formula & space group & system & method & remark & result & experimental value \\
\hline
MoScN₃ & No. 40 & - & r²SCAN & - & conduction-band effective mass 1.00 m_e & - \\
SnPtSeS₂ & No. 12 & - & rev-vdW-DF2 & without LO-TO splitting & highest optical phonon frequency at Γ 353 cm^-1 & - \\
TiRh4Zn2Ge & P4/mmm & - & r²SCAN & - & average volume per atom 13.6 Å^3/atom & - \\
RhLaSi & No. 129 & - & PBEsol & - & bulk modulus B_0 68 GPa & - \\
Zn₃Mg₃S₂Te₄ & No. 8 & - & PBEsol & - & average volume per atom 27.0 Å^3/atom & - \\
WNb₇ & No. 139 & - & PBEsol & - & density ρ 10.05 g/cc; ⟨d_NN⟩ 2.809 Å; lattice parameter a 4.593 Å; c-axis length 13.06 Å; average nearest-neighbor distance at the 8-coordinate W site 2.803 Å & - \\
ordered Cd₀.₆₂₅Hg₀.₁₂₅Zn₀.₂₅S & No. 156 & - & Stillinger-Weber (force field) & - & lowest optical-branch frequency at the BZ center (negative for an imaginary mode) 29.31 cm^-1 & - \\
GaAl2N3 & P4/nmm & +1.2% biaxial strain in the (110) plane & DD-RSH-CAM & - & computed lowest direct band-gap energy E_dir 4.301 eV & GaAl2N3 (alloy, P63mc): band gap 4.87 eV (film, optical transmittance and reflectance) \\
Ir₂V₃Nb₃ & No. 155 & - & HSE06 & - & ΔE_f -0.55 eV atom⁻¹ & - \\
Na3AlAs2 & Ibam & - & r²SCAN & - & orientationally averaged electronic relative permittivity ε_r,∞ 6.419; n_∞ (orientational average) 2.534 & - \\
AgCuZnGeTe4 & I-4 & -0.75% biaxial strain in the (001) plane & r2SCAN-L & - & density of electronic states g(E) within roughly 0.2 eV on either side of the Fermi level 0.084 states/eV per atom & - \\
MnGeN2 & P63/mmc & - & PET-OMat-S (machine-learned potential) & - & Hill shear modulus 103.3 GPa; Hill-averaged Young's modulus 251.6 GPa; elastic constant C11 227.4 GPa; elastic constant C12 71.43 GPa; elastic constant C13 93.05 GPa; elastic constant C33 432.4 GPa & - \\
NaK₂H₂F & No. 8 & - & HSE06 & - & computed band gap 4.38 eV & - \\
Mg5S3Te2 & Imm2 & - & PBEsol & - & static k value 7.7 & - \\
BiNa₄K₂As & No. 25 & - & PET-MAD-S 1.6 (machine-learned potential) & - & ΔE_f -0.50 eV atom⁻¹ & - \\
CaF2-type cobalt disilicide & - & ε_biax = +3% in the (110) plane, all other strains zero & LDA & - & density of electronic states g(E) within roughly 0.2 eV on either side of the Fermi level 0.367 states/eV per atom; mean Fermi velocity ⟨v_F⟩ 7.086 10⁵ m/s; strain energy per atom 29.47 meV per atom; mean biaxial stress (tension positive) 11.82 GPa & - \\